DFT results

Q: What does r2SCAN+D3(BJ) give for a sheet of beta-MgCl2 (space group P-3m1) (3 layers)?
A: The electron affinity is 1.83 eV.

Task: estimate the HSE06+D3(BJ) result for the (11-20) surface plane of InGaZnO4 (space group R3m, #160) (thickness t = 4.9 Å) (remark: doubtful: the cells may differ in a second way, such as a distortion that only some of them made, so their differences needn't come from the stated change).
Answer: electron affinity 4.12 eV

Q: What does PBE+D2 give for a sheet of InB2N3 (space group R-3c) (2 layers)?
A: The electron affinity is 2.95 eV.

Task: estimate the LAK result for the (10-11) surface plane of Mg3P2 (space group P-3m1, #164) (thickness t = 12.5 Å).
Answer: electron affinity 3.93 eV

Task: estimate the r2SCAN meta-GGA result for the (010) surface of Li5AlO4 (space group Pmmn) (6.4 Å film).
Answer: electron affinity 1.40 eV

Task: estimate the DFT-LDA result for a 2D sheet of SnSb2Se2Te2 (space group R3m, #160) (layer count 1) (remark: doubtful).
Answer: electron affinity 4.98 eV

Task: estimate the DFT (PBE) result for the (010) surface plane of monoclinic Cu2GeS3 (space group Cc, #9) (thickness t = 17.0 Å).
Answer: electron affinity 4.72 eV

Task: estimate the DFT (PBEsol) result for the (111) surface plane of vacancy-ordered double perovskite Rb2PdCl6 (space group Fm-3m, #225) (thickness t = 22.8 Å).
Answer: electron affinity 5.42 eV

Q: What does r2SCAN meta-GGA give for the (010) surface plane of Nb2Se3 (space group P21/m, #11) (thickness t = 5.2 Å)?
A: The electron affinity is 4.44 eV.

Q: What does DFT (PBEsol) give for the (11-20) surface plane of CdZnO2 (space group R3m, #160) (thickness t = 6.7 Å)?
A: The electron affinity is 4.92 eV.

Q: What does DFT-LDA give for the (110) surface plane of rutile TiO2 (space group P42/mnm, #136) (thickness t = 9.7 Å)?
A: The electron affinity is 6.28 eV.
Measurements on TiO2 (rutile, P42/mnm) find an electron affinity of 4 eV (single crystal, derived from Au barrier height, assuming effective mass 9 m0, Au Schottky barrier).

Task: estimate the r2SCAN meta-GGA result for the (10-10) surface plane of wurtzite CdTe (space group P63mc, #186) (thickness t = 15.9 Å).
Answer: electron affinity 3.89 eV
When CdTe (zinc blende, F-43m) is measured, the electron affinity is 4.28 eV (300 K).

Q: What does HSE06@PBE give for the (10-11) surface plane of Li2SnN2 (space group P-3m1, #164) (thickness t = 10.0 Å)?
A: The electron affinity is 2.05 eV.

Task: estimate the HSE06 hybrid DFT result for a (110) film of SiS2 (about 14 Å thick, with Te for the outermost S).
Answer: electron affinity 3.89 eV

Q: What does DFT (PBEsol) give for the (010) surface plane of KHS (space group P21/m, #11) (thickness t = 9.7 Å)?
A: The electron affinity is 1.79 eV.

Task: estimate the DFT (PBE) result for the (110) surface of rock-salt SrTe (space group Fm-3m) (9.4 Å film).
Answer: electron affinity 2.53 eV
As measured, SrTe (Fm-3m) has an electron affinity of 2.4 eV (temperature dependence of conductivity and thermionic emission).